Cd2Mg2SeTe3 [R3m]; r²SCAN; atomic volume 32.9 Å³/atom
PdAu4Sn [C2/m], (010)-plane biaxial strain: +0.75%; BEEF-vdW; atomic volume 19.1 Å³/atom
Sn2Si3Se6 [C2]; PBEsol; atomic volume 22.9 Å³/atom
MgBe2S3 [Cc]; PBEsol; atomic volume 16.6 Å³/atom
indium(III) arsenate (InAsO4) [Cmmm]; MACE-MPA-0 (machine-learned potential); atomic volume 11.5 Å³/atom
LaPdGe2Si [I4mm]; LDA; atomic volume 18.7 Å³/atom
discandium carbide (Sc2C) [Fd-3m]; PET-MAD-S 1.6 (machine-learned potential); atomic volume 17.4 Å³/atom
γ-tungstic oxide; r2SCAN+rVV10; atomic volume 13.1 Å³/atom [lab value: volume 13.22 Å³/atom (diffraction)]
NaLuO2 [P63/mmc], uniaxially strained by -1% along [1-100]; r2SCAN+rVV10; atomic volume 13.0 Å³/atom
GeSeTe [C2/m]; rev-vdW-DF2; atomic volume 27.2 Å³/atom
MgCd2HgS4 [Pm], uniaxially strained by +1.2% along [001]; PET-MAD-S 1.6 (machine-learned potential); atomic volume 24.9 Å³/atom
CdSn2As2 [R-3m]; HSE06; atomic volume 24.6 Å³/atom
CuAlSn2O6 [R3]; OFR2; atomic volume 10.9 Å³/atom
1T-palladium diselenide, under an applied pressure of 20 GPa; PBEsol; atomic volume 16.3 Å³/atom [lab value: PdSe2 (Pbca) at ambient pressure: volume 21.20 Å³/atom (diffraction)]
O3-NaCoO2 [R-3m]; PBEsol+U; atomic volume 9.4 Å³/atom
PtPd2Cd [Cmmm]; MACE-MPA-0 (machine-learned potential); atomic volume 16.5 Å³/atom